Computed values

InAgBa6 (P-6m2) | PBEsol (remark: doubtful) | V/N: 41.5 Å3/atom
GeAs2S2Te2 (Imm2) | r2SCAN | V/N: 25.3 Å3/atom
antifluorite Cu2Se (Fm-3m) | AM05 | V/N: 16.1 Å3/atom [measured: Cu2Se (F-43m): volume = 16.60 Å³/atom (diffraction)]
YN (P63/mmc) | MACE-MPA-0 (machine-learned potential) | V/N: 17.4 Å3/atom [measured: YN (Fm-3m): volume = 14.50 Å³/atom (diffraction)]
Fe2Mn (C2/m), -0.75% uniaxial strain along [100] | MEAM (force field) | V/N: 12.0 Å3/atom
MoTiN2 (P63/mmc), +2% biaxial strain in the (0001) plane | PET-OMAD-S (machine-learned potential) | V/N: 9.9 Å3/atom
PtCo2Fe (Cm), -0.75% uniaxial strain along [001] | EAM (force field) | V/N: 11.8 Å3/atom
GePtS2Se2 (P3m1) | PBE+D3(BJ) | V/N: 20.1 Å3/atom
PbMgLi2 (Fm-3m) | PET-OMat-S (machine-learned potential) | V/N: 19.5 Å3/atom [measured: volume = 19.49 Å³/atom (diffraction)]
GaAlO3 (Cm), -1% biaxial strain in the (001) plane | MACE-MPA-0 (machine-learned potential) | V/N: 10.1 Å3/atom
CsCl (Pm-3m), -3% biaxial strain in the (110) plane | AM05 | V/N: 33.8 Å3/atom [measured: unstrained CsCl (Pm-3m): volume = 34.84 Å³/atom (diffraction)]
GaAuSeTe (I212121) | PET-OMat-S (machine-learned potential) | V/N: 28.4 Å3/atom
zinc-blende GaN | PBE | V/N: 11.8 Å3/atom [measured: GaN (P63mc): volume = 11.52 Å³/atom (diffraction)]
CSi2 (P-3m1), -0.75% uniaxial strain along [11-20] | PBEsol | V/N: 12.7 Å3/atom
PbZnAgMg (F-43m) | PBEsol | V/N: 20.5 Å3/atom
Mn2TlSb2 (Iba2) | PBE | V/N: 25.0 Å3/atom
FeNaCs2F6 (Fm-3m) | CHGNet 0.3.0 (machine-learned potential) | V/N: 17.5 Å3/atom [measured: volume = 16.68 Å³/atom (diffraction)]
ZnSrOTe (Cmcm) | PBE | V/N: 22.5 Å3/atom
ScZr2C3 (I4/mmm), +1.5% biaxial strain in the (110) plane | CHGNet 0.3.0 (machine-learned potential) | V/N: 13.3 Å3/atom
AlIn (Cmmm) | optB86b-vdW | V/N: 22.3 Å3/atom
Hf2PbSrO6 (Pmm2), -1.5% biaxial strain in the (001) plane | PBE | V/N: 14.2 Å3/atom
GeBi2SeTe3 (Imm2) | AM05 | V/N: 32.4 Å3/atom
Ag2AuRuLu4 (R-3m) | PET-OMAD-S (machine-learned potential) | V/N: 20.5 Å3/atom
TaLuO4 (P2/c) | PBE | V/N: 12.6 Å3/atom [measured: volume = 11.92 Å³/atom (diffraction)]
B5P4Sb (Imm2) | PBE | V/N: 12.9 Å3/atom
PtNiAl3 (P3m1), at 4 GPa | CHGNet 0.3.0 (machine-learned potential) | V/N: 14.7 Å3/atom
paraelectric NbLiO3 | PET-OMat-S (machine-learned potential) | V/N: 11.1 Å3/atom [measured: volume = 10.29 Å³/atom (diffraction)]
CsCl-type CuTi | r2SCAN | V/N: 14.4 Å3/atom [measured: CuTi (P4/mmm): volume = 14.08 Å³/atom (diffraction)]
NbTaO5 (Pmn21), -3% biaxial strain in the (001) plane | PBEsol | V/N: 13.4 Å3/atom
AlB2-type YSi2 | PBEsol | V/N: 18.6 Å3/atom [measured: volume = 17.71 Å³/atom (diffraction)]
ScYAl2O6 (R3) | PBEsol | V/N: 9.9 Å3/atom
Y2La (P-6m2), +1.2% uniaxial strain along [11-20] | PBE | V/N: 34.5 Å3/atom